Simulation summary

1. MnPS3, sheet, on the lattice of MnPSe3: GGA-PBEsol IP 5.40 eV
2. SnZnO2 (P3m1): optB86b-vdW (remark: doubtful: the gap is so narrow that the bands may be crossed or inverted) calculated E_g (direct) 0.589 eV
3. FeCoSi4 (R-3m), +2.4% biaxial strain in the (0001) plane, other dimensions held: DFT-LDA calculated VBM–CBM gap 0.00 eV
4. NiCO3 (R-3c), +2% uniaxial strain along [11-20], other dimensions held: r2SCAN meta-GGA (remark: doubtful) m_e* 5.09 m₀
5. Sn4S5Se3 (Cm), -1.5% biaxial strain in the (001) plane, other dimensions held: GGA-PBE m_e* 0.38 m₀
6. HfWCN (Pmn21): PET-MAD-S 1.6 (machine-learned potential) bulk modulus 289 GPa
7. SnSi5 (P3m1): MACE-MPA-0 (machine-learned potential) (remark: without LO-TO splitting) highest phonon wavenumber at q = 0 (without LO–TO splitting) 418 cm^-1
8. BiSbSe3, 2D sheet: r2SCAN meta-GGA ΔE_f -0.32 eV atom⁻¹
9. Mg3Pb3Zn2S8 (C2/m), on the lattice of Mg3Cd3Zn2S8: r2SCAN meta-GGA m_e* 0.39 m₀
10. potarite (PdHg) (P4/mmm): GGA-PBEsol density 14.93 g/cm^3, average distance from each atom to its closest neighbor 2.840 Å, lattice parameter a 3.017 Å, c lattice constant 3.750 Å, mean Hg-site bond distance (CN = 12) 2.899 Å; vs observed: density 15.09 g/cm³ (potarite, tetragonal, from X-ray cell), a = 3.026, c = 3.702 Å (X-ray diffraction)
11. TiAu2 (I4/mmm): revPBE net spin moment 0.11 μ_B/atom
12. WMo2N3 (P-6m2), -2% uniaxial strain along [0001]: DFT-LDA N(E) within ~0.4 eV of E_F 0.436 states/eV per atom